In7SbSi8O28 (#5) by r2SCAN -> electronic permittivity by r2SCAN 3.37
SmBiS3 (samarium bismuth sulfide) (#62) by r2SCAN -> electronic permittivity by r2SCAN 8.97
wollastonite (monocalcium silicate) (#2) by r2SCAN -> electronic permittivity by r2SCAN 2.71
Hg2CdZnS4 (mercury cadmium zinc sulfide) (#121) by r2SCAN -> electronic permittivity by r2SCAN 7.19
ZrGe2O6 (#60) by r2SCAN -> electronic permittivity by r2SCAN 4.45
KLaSi(CN2)4 (P21212) by r2SCAN -> electronic permittivity by r2SCAN 3.08
ZnGaSbTe (Pmn21) by r2SCAN -> electronic permittivity by r2SCAN 10.85
Bi3SbS6 (#11) by r2SCAN -> electronic permittivity by r2SCAN 11.75
BiSbS3 (#62) by r2SCAN -> electronic permittivity by r2SCAN 11.60
Ca2Ti3O8 (calcium titanium oxide) (#12) by r2SCAN -> electronic permittivity by r2SCAN 4.45
La3Ga5HfO14 (lanthanum gallium hafnium oxide) (#150) by r2SCAN -> electronic permittivity by r2SCAN 3.83
LiCu2SbS4 (#121) by r2SCAN -> electronic permittivity by r2SCAN 10.15
Al2Si2O7 (C2/m) by r2SCAN -> electronic permittivity by r2SCAN 2.89
AuScO2 (gold scandium oxide) (#194) by r2SCAN -> electronic permittivity by r2SCAN 6.59
LiC6O5N2H5 (#11) by r2SCAN -> electronic permittivity by r2SCAN 2.80
SrO3 (strontium oxide) (#41) by r2SCAN -> electronic permittivity by r2SCAN 2.86
Ag2HgGeTe2S2 (#5) by r2SCAN -> electronic permittivity by r2SCAN 9.74
germanous oxide (GeO) (#19) by r2SCAN -> electronic permittivity by r2SCAN 6.38
plumbic bromide (PbBr4) (#14) by r2SCAN -> electronic permittivity by r2SCAN 4.27
cubic strontium titanium trioxide by r2SCAN -> electronic permittivity by r2SCAN 5.62 [experiment: electronic permittivity = 5.1 (cubic perovskite, single crystal, ellipsometry)]
SrAlSiH (#156) by r2SCAN -> electronic permittivity by r2SCAN 11.29
rock salt scandium(III) nitride (#225) by r2SCAN -> electronic permittivity by r2SCAN 10.24 [experiment: ScN (Fm-3m): electronic permittivity = 8.3 (film, spectroscopic ellipsometry)]
In4S5 (indium sulfide) (#12) by r2SCAN -> electronic permittivity by r2SCAN 7.48
strontium tungsten oxide (SrWO4) (#14) by r2SCAN -> electronic permittivity by r2SCAN 3.50
RbHf2(AsO4)3 (#167) by r2SCAN -> electronic permittivity by r2SCAN 2.96
cadmium hafnate (CdHfO3) (#62) by r2SCAN -> electronic permittivity by r2SCAN 4.69
K2SnSb2Se6 (#147) by r2SCAN -> electronic permittivity by r2SCAN 7.05
SrTiSi2O7 (#63) by r2SCAN -> electronic permittivity by r2SCAN 3.08
TlZn3GaO6 (thallium zinc gallium oxide) (#160) by r2SCAN -> electronic permittivity by r2SCAN 4.70
β-bismuth orthotantalate by r2SCAN -> electronic permittivity by r2SCAN 5.57
Ba5OS4 (#166) by r2SCAN -> electronic permittivity by r2SCAN 4.40
M'-lutetium orthotantalate (#13) by r2SCAN -> electronic permittivity by r2SCAN 4.40 [experiment: electronic permittivity = 4.18 (M'-type fergusonite, P2/a, ceramic, 300 K, infrared reflectivity fit)]